Computed values

crystal & symmetry & observed & method & incompressibility [GPa] \\
\hline
Mn4Ni5Pd & No. 47 & - & GGA-PBEsol & 179 \\
In3Ni7 & No. 12 & - & PET-OMat-S (machine-learned potential) & 145 \\
As2PPd8 & No. 12 & - & PET-MAD-S 1.6 (machine-learned potential) & 144 \\
Cd2Mg2S3Se & No. 123 & - & r²SCAN & 79 \\
AsGa4In2P5 & No. 156 & - & LDA & 79 \\
MgAg2SnTe2Se2 & Fmm2 & - & SevenNet-l3i5 (machine-learned potential) & 39 \\
Ir5Sc4Ti & No. 123 & - & GGA-PBEsol & 188 \\
MoP4Ta2W & No. 187 & - & SevenNet-0 (machine-learned potential) & 204 \\
Ag8BaSrZn2 & No. 187 & - & GGA-PBEsol & 72 \\
As8MoNb2Ta & No. 6 & - & PET-OMat-S (machine-learned potential) & 116 \\
Ba2MgO6Se & No. 225 & - & SevenNet-l3i5 (machine-learned potential) & 119 \\
Cu3Pt & No. 69 & - & r²SCAN & 189 \\
La8P4SSe2 & No. 12 & - & r²SCAN & 68 \\
AlBaPdSi2 & No. 119 & - & PET-OMAD-S (machine-learned potential) & 80 \\
In3GaP3Sb & Amm2 & - & PET-OMat-S (machine-learned potential) & 54 \\
Gd2S3-type scandia & - & Sc2O3 (Ia-3): bulk modulus = 188 GPa (isothermal) & GGA-PBEsol & 186 \\
AlCdCuHgS4 & No. 82 & - & PET-MAD-S 1.6 (machine-learned potential) & 69 \\
In3O6Sn2Ti & No. 12 & - & MACE-MPA-0 (machine-learned potential) & 96 \\
Ru2W & No. 141 & - & MACE-MPA-0 (machine-learned potential) & 315 \\
Al2As2KORb & No. 2 & - & SevenNet-0+D3(BJ) (machine-learned potential) & 26 \\
Ag3Al2Sr & No. 191 & - & PET-OMAD-S (machine-learned potential) & 71 \\
Cu2MgS2SeSiTe & No. 8 & - & optPBE-vdW & 58 \\
Ge7V10 & No. 162 & - & MACE-MPA-0 (machine-learned potential) & 154 \\
CoPt2Ni & I4/mmm & - & GGA-PBEsol & 253 \\
S3Se2TaTeZr2 & No. 8 & - & rVV10 & 35 \\
Cr7Mo6 & No. 166 & - & r²SCAN & 272 \\
Mg3CdSeTe3 & Amm2 & - & GGA-PBEsol & 40 \\
Au2CoPdSn4 & No. 12 & - & MACE-MPA-0 (machine-learned potential) & 91 \\
Co2Mn & No. 63 & - & PET-OMat-S (machine-learned potential) & 61 \\
Be3S2Te2Zn & No. 35 & - & r²SCAN & 71 \\
Mg4Zn3O7 & Imm2 & - & MACE-MPA-0+D3(BJ) (machine-learned potential) & 170 \\
Cd2Rb2SSe2 & No. 12 & - & GGA-PBEsol & 23 \\